DFT results

With GW (G₀W₀@r2SCAN), we obtain for orthorhombic BeSiN2 (+0.8% (001) biaxial strain) a calculated minimum direct band gap of 7.205 eV.
Calculations on orthorhombic LaScO3 (space group Pnma) (+2.4% uniaxial strain along [010], other dimensions held) with HSE06 yield a calculated minimum direct band gap of 5.821 eV. As measured, unstrained LaScO3 (Pnma) has a band gap of 6.0 eV (onset of optical conductivity).
Calculations on Be3Zn2SeTe4 (space group R3m, rhombohedral) with r2SCANh yield a calculated minimum direct band gap of 2.283 eV.
Calculations on Mg2SnSe4 (space group I-42m, tetragonal) (in the unit cell of Mg2GeSe4) with PBEsol+D3 (remark: doubtful: it relaxed to a cell whose proportions differ from the given one's by over 8%) yield a calculated minimum direct band gap of 1.253 eV.
Calculations on TlNaTeBr4Cl2 (space group C2, monoclinic) with PBEsol yield a calculated minimum direct band gap of 2.313 eV.
Calculations on Rb2ZrCl2Br4 (space group C2/m, monoclinic) (uniaxial strain ∥ [010]: +1%) with PBEsol yield a calculated minimum direct band gap of 2.884 eV.
With MS2, we obtain for KLuO2 (space group P63/mmc, hexagonal) (+6.75% shear deformation between [1-100] and [11-20]) a calculated minimum direct band gap of 3.718 eV.
With r2SCAN, we obtain for Cs4Pt2S2TeSe (space group Cm, monoclinic) (at 6 GPa) a calculated minimum direct band gap of 1.503 eV.